Calculations on GeSi₃Ti₂V₂ (space group Pm, #6) (-1.2% uniaxial strain along [100]) with r2SCAN meta-GGA yield an average volume per atom of 14 Å3/atom.
With MACE-MPA-0 (machine-learned potential), we obtain for Ba₂O₉Sn₃Sr (space group Cmmm, #65) an average volume per atom of 14 Å3/atom.
Calculations on I₂K₂Na₂O (space group I4/mmm, #139) (at 2 GPa) with SevenNet-l3i5+D3(BJ) (machine-learned potential) yield an average volume per atom of 28 Å3/atom.
Calculations on scandium orthotantalate (ScTaO₄) (space group P2₁/c, #14) with MS2 yield a calculated VBM–CBM gap of 2.8 eV.
With DFT-LDA, we obtain for Br₂Cl₂CuSc (space group Cm, #8) a formation energy of -1.7 eV atom⁻¹.
Measurements on Ag (Fm-3m) find a shear modulus of 30 GPa (polycrystal, annealed, commercial purity), a Young's modulus of 82.7 GPa (isotropic), a C11 of 124 GPa (single crystal, 300 K), a C12 of 89.7 GPa (fcc, single crystal, 298 K), a C44 of 46.12 GPa (300 K, adiabatic) and a Poisson's ratio of 0.367 (fcc). With GFN1-xTB (tight binding), we obtain for elemental silver (Ag) (space group Fm3̄m, #225) a Hill shear modulus of 21.69 GPa, a Hill Young's modulus E_H of 61.17 GPa, an elastic constant C11 of 131.3 GPa, an elastic constant C12 of 104.0 GPa, an elastic constant C44 of 29.62 GPa and a Poisson's ratio ν_H in the Hill approximation of 0.410.
With DFT (PBEsol), we obtain for Ge₃Sn (space group P4̄m2, #115) (+2% biaxial strain in the (100) plane, other dimensions held) an electronic density of states near the Fermi level (within about 0.2 eV) of 0.091 states/eV per atom.
Calculations on AsMg₃P (space group Pmm2, #25) with DFT (PBEsol) (remark: doubtful) yield a harmonic mean of the directional hole effective masses of 0.331 m₀.
When Cl4CoLi2 (Cmmm) is measured, the ordered moment is 2.1 μB (for Co, 1.5 K, zero-field neutron powder diffraction). With r2SCAN meta-GGA, we obtain for Cl₄CoLi₂ (space group Cmmm, #65) a largest on-site spin moment of 2.617 Bohr magnetons.
With DFT (PBEsol), we obtain for F₃LiV (space group R3̄, #148) (+0.5% biaxial strain in the (0001) plane) a unit-cell parameter a of 4.853 angstrom, a c-axis length of 15.01 angstrom, a density of 3.739 g cm⁻³, an average nearest-neighbor distance of 1.935 angstrom, a d_min(Li–first shell) of 1.904 angstrom and a longest Li–X distance (X = first-shell neighbor) of 2.129 angstrom.
With Stillinger-Weber (force field), we obtain for Cd₂S₇SeZn₆ (space group Cm, #8) (+0.75% biaxial strain in the (010) plane) a strain-induced change in total energy of 0.984 meV/atom and an average of the two in-plane principal stresses (tension taken as positive) of 0.974 GPa.
Calculations on AsIn₄PSb₂ (space group R3m, #160) with PET-MAD-S 1.6 (machine-learned potential) yield a lowest ω_opt(Γ) (< 0 if imaginary) of 30.41 cm⁻¹.
Calculations on LaFe2Si2 (space group I4/mmm) with r2SCAN meta-GGA yield an average volume per atom of 16 Å3/atom.
With DFT (PBEsol), we obtain for Sr3Mn2O7 (space group I4/mmm) a total magnetic moment per atom of 0.5 μ_B/atom.
Measurements on Pb2Y (phase not stated) find a formation enthalpy of -111.7 kJ/mol (direct isoperibol calorimetry). With DFT (PBEsol), we obtain for Pb₂Y (space group Cmce, #64) a formation energy of -0.3 eV atom⁻¹.
Calculations on Co₄NbTa (space group R3̄m, #166) (spins ferromagnetic) with DFT (PBEsol) yield an electronic density of states near the Fermi level (within about 0.4 eV) of 1.469 states/eV per atom, a spin polarization around the Fermi energy of -6.26 % and a largest on-site spin moment of 0.266 Bohr magnetons.
Calculations on CHfN₂Ti₂ (space group P3m1, #156) with DFT (PBEsol) yield an out-of-plane (c-axis) ρλ product of 10.64 10⁻¹⁶ Ω m².
With DFT-LDA, we obtain for In2GaN2As (space group P3m1) an electronic density of states near the Fermi level (within about 0.2 eV) of 0.197 states/eV per atom.
With revPBE, we obtain for dhcp aluminium (remark: without LO-TO splitting) a maximum zone-center phonon frequency (no LO-TO splitting) of 320 cm⁻¹.
Calculations on Ag₃Al₃Ni (space group Cm, #8) with DFT (PBEsol) yield an average volume per atom of 15 Å3/atom.
With DFT (PBEsol), we obtain for C₂TaZr (space group R3̄m, #166) a density of 10.45 g cm⁻³, an average nearest-neighbor distance of 2.254 angstrom, a unit-cell parameter a of 3.211 angstrom, a c-axis length of 15.81 angstrom and an average Zr-site bond length (6 nearest neighbors) of 2.317 angstrom.
Calculations on PbSeTeZn (space group R3m, #160) with TPSS yield a calculated VBM–CBM gap of 0.0 eV.
With SevenNet-0 (machine-learned potential), we obtain for GaPt₂W (space group Fm3̄m, #225) (remark: without LO-TO splitting) a maximum zone-center phonon frequency (no LO-TO splitting) of 135 cm⁻¹.
With RPBE, we obtain for Al₂Ga₂InSb₅ (space group Cm, #8) a harmonic mean of the directional hole effective masses of 0.065 m₀.